{"formula": "BaAg2GeS4 (010)", "sg": "I222", "case": "t_film = 10.3 Å", "xc": "HSE06 hybrid DFT", "calculated smallest direct gap [eV]": 2.252}
{"formula": "strontium selenate (SrSeO4)", "sg": "Cmcm", "case": "(001) facet, t_film = 11.3 Å", "xc": "HSEsol", "calculated smallest direct gap [eV]": 6.225}
{"formula": "SnGeSeTe (010)", "sg": "Cc", "case": "t_film = 8.4 Å", "xc": "HSE06 hybrid DFT", "calculated smallest direct gap [eV]": 1.030}
{"formula": "silver aluminum telluride (AgAlTe2)", "case": "thin (010)-oriented layer, approx. thickness: 9 Å, orientation: {110} (parent cubic basis)", "xc": "r2SCAN meta-GGA", "calculated smallest direct gap [eV]": 0.992}
{"formula": "Cs2PbCl2Br2 (100)", "sg": "I4/mmm", "case": "t_film = 14.0 Å", "xc": "r2SCAN meta-GGA", "calculated smallest direct gap [eV]": 3.182}
{"formula": "CsAuS (010)", "sg": "Cmcm", "case": "t_film = 8.4 Å", "xc": "GGA-PBEsol", "calculated smallest direct gap [eV]": 1.767}
{"formula": "HgGeSe (11-20)", "sg": "P3m1", "case": "t_film = 9.8 Å", "xc": "HSE06 hybrid DFT", "calculated smallest direct gap [eV]": 1.375}
{"formula": "La3PAs2 (010)", "sg": "Immm", "case": "t_film = 12.1 Å", "xc": "BEEF-vdW", "remark": "doubtful: the gap is so narrow that the bands may be crossed or inverted", "calculated smallest direct gap [eV]": 0.043}
{"formula": "Sr2Cu2ZnO2Se2", "sg": "I4/mmm", "case": "(100) surface, 8.1 Å film", "xc": "HSE06 hybrid DFT", "calculated smallest direct gap [eV]": 1.413, "experiment": "bulk Sr2Cu2ZnO2Se2 (I4/mmm): band gap 2.2 eV"}
{"formula": "YGaN2", "sg": "P3m1", "xc": "rSCAN", "calculated smallest direct gap [eV]": 1.525}
{"formula": "In3Al2AsSb4 (100)", "sg": "C2", "case": "t_film = 14.9 Å", "xc": "HSE06 hybrid DFT", "calculated smallest direct gap [eV]": 1.280}
{"formula": "W3MoS4Te4", "sg": "Cm", "case": "sheet, 1 layer", "xc": "DFT-LDA", "calculated smallest direct gap [eV]": 1.305}
{"formula": "MgHg2SeTe2 (010)", "sg": "Cm", "case": "t_film = 6.8 Å", "xc": "HISS+SOC", "calculated smallest direct gap [eV]": 2.187}
{"formula": "Sb4Te3", "sg": "R-3m", "case": "(11-20) surface, 8.6 Å film", "xc": "r2SCAN meta-GGA", "calculated smallest direct gap [eV]": 0.393}
{"formula": "NbCoCuIn", "sg": "F-43m", "xc": "r2SCAN meta-GGA", "calculated smallest direct gap [eV]": 0.730}
{"formula": "LaScNiS3 (010)", "sg": "P2_1/m", "case": "t_film = 7.5 Å", "xc": "GGA-PBEsol", "calculated smallest direct gap [eV]": 0.217}